Simulation summary

Calculations on Sn4SiGe3 (P3m1) with r2SCAN meta-GGA (remark: without LO-TO splitting) yield a maximum zone-center phonon frequency (no LO-TO splitting) of 361 1/cm.
Calculations on Ti2V3Cu (R-3m) with DFT (PBEsol) (remark: without LO-TO splitting) yield a maximum zone-center phonon frequency (no LO-TO splitting) of 359 1/cm.
As measured, InTaO4 (P2/c) has a highest zone-centre phonon of 829 cm⁻¹ (powder, Raman scattering). Calculations on wolframite InTaO4 with r2SCAN meta-GGA (remark: without LO-TO splitting) yield a maximum zone-center phonon frequency (no LO-TO splitting) of 820 1/cm.
With PET-MAD-S 1.6 (machine-learned potential), we obtain for Ge4SSe2Te (R3m) (remark: without LO-TO splitting) a maximum zone-center phonon frequency (no LO-TO splitting) of 253 1/cm.
With r2SCAN meta-GGA, we obtain for AuInGeO4 (I-4) (in the AgInGeO4 lattice) (remark: without LO-TO splitting) a maximum zone-center phonon frequency (no LO-TO splitting) of 791 1/cm.
In the lab, unstrained Si (4-layer polytype, P63/mmc) shows a highest zone-centre phonon of 516 cm⁻¹ (powder, Raman at room temperature). With DFT (PBEsol), we obtain for lonsdaleite Si (+1.5% (0001) biaxial strain, out-of-plane dimension fixed) (remark: without LO-TO splitting) a maximum zone-center phonon frequency (no LO-TO splitting) of 492 1/cm.
With SevenNet-l3i5 (machine-learned potential), we obtain for Sb3Se2 (R-3m) (remark: without LO-TO splitting) a maximum zone-center phonon frequency (no LO-TO splitting) of 163 1/cm.
Calculations on LaAg5F8 (I-4m2) with r2SCAN meta-GGA (remark: without LO-TO splitting) yield a maximum zone-center phonon frequency (no LO-TO splitting) of 416 1/cm.
Measurements on unstrained V2O5 (layered V2O5 (PDF 41-1426), Pmmn) find a highest zone-centre phonon of 996 cm⁻¹ (powder, operando Raman spectroscopy). With rVV10, we obtain for V2O5 (P-1) (-1% uniaxial strain along [100]) (remark: without LO-TO splitting) a maximum zone-center phonon frequency (no LO-TO splitting) of 969 1/cm.
Calculations on HfAuAl (P-6m2) with rev-vdW-DF2 (remark: without LO-TO splitting) yield a maximum zone-center phonon frequency (no LO-TO splitting) of 336 1/cm.
Calculations on ScAlN2 (P-3m1) with DFT (PBEsol) (remark: without LO-TO splitting) yield a maximum zone-center phonon frequency (no LO-TO splitting) of 747 1/cm.
Calculations on full-Heusler Co2FeAl (uniaxial strain ∥ [111]: +1.5%, transverse dimensions constant) with r2SCAN meta-GGA (remark: without LO-TO splitting) yield a maximum zone-center phonon frequency (no LO-TO splitting) of 359 1/cm.
With rVV10, we obtain for 1T-NbSe2 (P-3m1) (uniaxial [1-100] strain of +1.5%) (remark: without LO-TO splitting) a maximum zone-center phonon frequency (no LO-TO splitting) of 286 1/cm.
With DFT (PBEsol), we obtain for V4Mo (R-3m) (at 16 GPa) (remark: without LO-TO splitting) a maximum zone-center phonon frequency (no LO-TO splitting) of 299 1/cm.
Calculations on Ta3Co2In3 (P-62m) with DFT (PBEsol) (remark: without LO-TO splitting) yield a maximum zone-center phonon frequency (no LO-TO splitting) of 202 1/cm.
Experiment gives CdS (F-43m) a highest zone-centre phonon of 246 cm⁻¹ (film, 4.1 nm, 100 K, in situ resonant Raman). With r2SCAN meta-GGA, we obtain for zinc-blende CdS (applied [001]–[110] shear of +4.5%) (remark: without LO-TO splitting) a maximum zone-center phonon frequency (no LO-TO splitting) of 228 1/cm.
Calculations on Hf3Ru2Cu (P4/mmm) with r2SCAN meta-GGA (remark: without LO-TO splitting) yield a maximum zone-center phonon frequency (no LO-TO splitting) of 205 1/cm.
With r2SCAN meta-GGA, we obtain for V3Cu (Cmmm) (P = 5 GPa) (remark: without LO-TO splitting) a maximum zone-center phonon frequency (no LO-TO splitting) of 294 1/cm.
Calculations on cubic perovskite CaSnO3 (Pm-3m) with rigid-ion Morse (force field) (remark: without LO-TO splitting) yield a maximum zone-center phonon frequency (no LO-TO splitting) of 780 1/cm.
Experimentally, unstrained TiO2 (P42/mnm) has a highest zone-centre phonon of 828 cm⁻¹ (300 K, polarised Raman). Calculations on brookite TiO2 (Pbca) (+6.75% shear strain between [100] and [001]) with DFT (PBEsol) (remark: without LO-TO splitting) yield a maximum zone-center phonon frequency (no LO-TO splitting) of 849 1/cm.
With PET-OMat-S (machine-learned potential), we obtain for V2CSb (P6_3/mmc) (remark: without LO-TO splitting) a maximum zone-center phonon frequency (no LO-TO splitting) of 622 1/cm.
Calculations on Rb2LiBi (Cmcm) (under biaxial strain of -1% in the (001) plane) with HSE06 hybrid DFT (remark: without LO-TO splitting) yield a maximum zone-center phonon frequency (no LO-TO splitting) of 414 1/cm.
With HSE12s, we obtain for A15 V3Ge (Pm-3n) (uniaxial [001] strain of -1.5%) (remark: without LO-TO splitting) a maximum zone-center phonon frequency (no LO-TO splitting) of 330 1/cm.
Calculations on CaY2InN (P4/mmm) with DFT-LDA (remark: without LO-TO splitting) yield a maximum zone-center phonon frequency (no LO-TO splitting) of 412 1/cm.
With DFT (PBEsol), we obtain for ScRhFeCd (F-43m) (remark: without LO-TO splitting) a maximum zone-center phonon frequency (no LO-TO splitting) of 221 1/cm.
With HSEsol, we obtain for LaIrZn (P-6m2) (remark: without LO-TO splitting) a maximum zone-center phonon frequency (no LO-TO splitting) of 220 1/cm.
Calculations on CaAg2Se2 (P-3m1) with vdW-DF2 (remark: without LO-TO splitting) yield a maximum zone-center phonon frequency (no LO-TO splitting) of 168 1/cm.
Calculations on Mg2Ru2P (P4/mbm) with DFT (PBEsol) (remark: without LO-TO splitting) yield a maximum zone-center phonon frequency (no LO-TO splitting) of 428 1/cm.
Calculations on HfGe2 (Cmcm) (under biaxial strain of -4.5% in the (010) plane) with MACE-MPA-0 (machine-learned potential) (remark: without LO-TO splitting) yield a maximum zone-center phonon frequency (no LO-TO splitting) of 270 1/cm.
Calculations on CdAlGaSe3Te (P1) (+3% (100) biaxial strain, out-of-plane dimension fixed) with DFT (PBEsol) (remark: without LO-TO splitting) yield a maximum zone-center phonon frequency (no LO-TO splitting) of 339 1/cm.
With DFT-LDA, we obtain for Cd4HgS5 (I-4m2) (remark: without LO-TO splitting) a maximum zone-center phonon frequency (no LO-TO splitting) of 307 1/cm.
Calculations on GeSi3O8 (Pmmm) with r2SCAN meta-GGA (remark: without LO-TO splitting) yield a maximum zone-center phonon frequency (no LO-TO splitting) of 946 1/cm.